Within DD-r²SCANH, triclinic Li2CaMgAl2N4 (space group #1) is found to have a lowest direct band-to-band transition energy minus band gap in DD-r2SCANH of 0.00 eV. The (102) surface of Li3Cd6In3Te4Se8 (space group P-4) was studied in r²SCAN+rVV10, where its specific surface energy equals 0.54 J/m². Within r²SCAN+rVV10, monoclinic CaYGaGeO6 (space group #7) is found to have a V/N of 10.6 Å^3/atom. A v_N^0 center in orthorhombic K2HfZr3N6 (space group #38) (under nitrogen-rich conditions) was studied in DFT-r2SCAN, where its E_form equals 3.87 eV. Within DFT-r2SCAN, VAl12 (space group P63/m) is found to have a maximum local moment m_max of 1.90 Bohr magnetons, a saturation magnetisation μ_0M_s of 0.13 T, a magnitude of the spin polarisation P at the Fermi energy of 9 % and an energy of the lowest non-ferromagnetic order relative to the ferromagnetic state of 67 meV per magnetic atom. Within DFT-r2SCAN, tetragonal Hf2Ni2InSb (space group #122) is found to have a magnetic moment of 0.00 μB/atom. The (10-10) surface of hexagonal Ta3GaC2 (space group #194) was studied in DFT-r2SCAN (remark: on (10−10), O next to Ta, H to Ga and Ta), where its r2SCAN activation energy for dissociation of adsorbed H2O equals 0.53 eV, its energy of the H2O dissociation transition state with the r2SCAN functional equals -0.28 eV and its dissociative chemisorption energy of H2O with fragments on neighbouring sites at the r²SCAN level equals -1.62 eV. Within DFT-r2SCAN, cubic LaP3N6 (space group #205) is found to have a magnetic moment of 0.00 μB/atom. Within G0W0 from HSE06, In15IrO24 (space group R-3) (start: HSE06) is found to have a lowest direct QP gap from one-shot GW starting from HSE06 of 1.67 eV and an excess of the smallest direct quasiparticle bandgap over the fundamental one in one-shot GW from HSE06 of 0.00 eV. The (31-1) surface of π-samarium borate (space group #15) was studied in DFT-r2SCAN, where its specific surface energy equals 0.90 J/m². When NbN (hexagonal epsilon-NbN, P63/mmc) is measured, the bulk modulus is 373.3 GPa (ceramic, 300 K, ultrasonic interferometry). WC-type NbN (space group P-6m2) was studied in DFT-r2SCAN, where its bulk modulus K equals 332 GPa. tetragonal Ba2HfSnO6 (space group #123) was studied in DFT-r2SCAN, where its formation energy from the elements equals -3.06 eV/atom. monoclinic (SF6)(F2) (space group #15) was studied in DFT-r2SCAN, where its magnetic moment equals 0.00 μB/atom. Within DFT-r2SCAN, tetragonal PrFeSi (space group #129) is found to have a bulk modulus K of 74 GPa. Within DFT-r2SCAN, the (011) surface of orthorhombic Pd6Ge2Bi (space group #62) is found to have a molecular H2 adsorption energy (DFT, r2SCAN) of -0.30 eV. Within DFT-r2SCAN, RbCuAu4 (space group Cmmm) is found to have a magnetic moment of 0.00 μB/atom.